Calculations on a sheet of 2H-MoSSe (thickness 1 layer) with LDA yield a calculated band gap of 1.56 eV. Experiment gives MoSSe (P3m1) an optical gap of 1.78 eV (film, 1 layer, 0 K, photoluminescence of the neutral exciton).
Calculations on the (001) surface of Li2O (space group P42/mnm) (13.8 Å film) with r²SCAN yield a surface energy of 1.30 J/m2.
Calculations on Ir3Ni4 (space group I4/mmm) with r²SCAN yield a lattice constant a of 2.670 Å and a lattice constant c of 23.86 Å.
With BEEF-vdW, we obtain for MgPtPd4 (space group Cmmm) a density of states within about 0.4 eV of the Fermi level of 0.914 states/eV per atom.
With r²SCAN, we obtain for FePt₃Ni₂ (space group Cmmm, No. 65) a density of states within about 0.4 eV of the Fermi level of 0.814 states/eV per atom, a spin polarisation near the Fermi level of -57.97 % and a largest spin moment on one atom of 3.426 μB.
With BEEF-vdW, we obtain for the (010) surface of Rb2CaZn2Se4 (space group C2/m) (4.1 Å film) a calculated band gap of 2.05 eV.
Calculations on the Te_I defect in Ba₂AgO₆I (space group R3̄, No. 148) (1 of 4 replaced) with PET-OMat-S+D3(BJ) (machine-learned potential) yield a substitution energy of -1.90 eV.
With PBEsol, we obtain for the (100) surface of MgLaIrGe2 (space group I-4m2) (10.4 Å film) a work function of 3.70 eV.
Calculations on a (110) film of TaRh₂Al (approximately 10 Å thick, with Ga on the outermost Al sites) with HSE06 yield a calculated band gap of 0.00 eV.
With HSEsol, we obtain for Nb₅Al (010) (space group Cmmm, No. 65) (20.4 Å thick film) (remark: doubtful: it includes the strain energy of another functional's geometry) a surface energy of 2.82 J/m2.
With PBE0, we obtain for tetragonal WO3 (space group P4/ncc) a calculated widest gap near the Fermi level of 2.759 eV and a calculated gap between filled and empty levels of 2.759 eV. Experiment gives WO3 (P21/c) a band gap of 2.7 eV.
Calculations on MoPd₃Rh₅ (space group Imm2, No. 44) with HSE06 (remark: doubtful: it includes the strain energy of another functional's geometry) yield an energy of mixing from MoPd8 and MoRh8 in the I4/mmm structure of 69.65 meV/atom.
With r²SCAN+D3(BJ), we obtain for a sheet of HfSn₃S₄Se₄ (space group Cm, No. 8) (thickness 1 layer) an energy of formation of -0.70 eV/atom.
With r²SCAN+SOC, we obtain for MgPtPdAl (110) (space group F4̄3m, No. 216) (4.4 Å thick film) a density of states within about 0.2 eV of the Fermi level of 0.421 states/eV per atom.
With r²SCAN+D3(BJ), we obtain for TaRh₃ (space group P6₃/mmc, No. 194) a density of states within about 0.4 eV of the Fermi level of 0.540 states/eV per atom.
Calculations on a neutral Mg-on-Ir antisite in Mg3La3Ir2Au (space group P31m) (27-atom cell) with PBEsol yield a mean outward shift of the defect site's first shell of neighbours of 0.136 Å and a largest shift of a host atom of 0.182 Å.